{"formula": "SrLa2GaHf5Se3S10", "sg": "C2/m", "xc": "DFT (r2SCAN)", "volume [Å³/atom]": 24}
{"formula": "orthorhombic Mg5Ag4Ga2", "sg": "Pbam", "xc": "DFT (r2SCAN)", "volume [Å³/atom]": 18}
{"formula": "orthorhombic Fe(NO3)2", "sg": "Pbca", "xc": "r²SCAN+U+rVV10", "volume [Å³/atom]": 12}
{"formula": "GaAl2Se3", "sg": "P-3c1", "xc": "r²SCAN+D4", "volume [Å³/atom]": 25}
{"formula": "cubic K3BiTe3", "sg": "P213", "xc": "r²SCAN+rVV10", "volume [Å³/atom]": 39, "lab value": "volume = 39.82 Å³/atom (diffraction)"}
{"formula": "SrMgTe2", "sg": "P3m1", "xc": "r²SCAN+rVV10", "volume [Å³/atom]": 36}
{"formula": "BaSbTe2F", "sg": "P4/nmm", "xc": "vdW-DF3-opt2", "volume [Å³/atom]": 30}
{"formula": "Cs3Ag2H4Br4F5", "sg": "P-42m", "xc": "r²SCAN+rVV10", "volume [Å³/atom]": 23}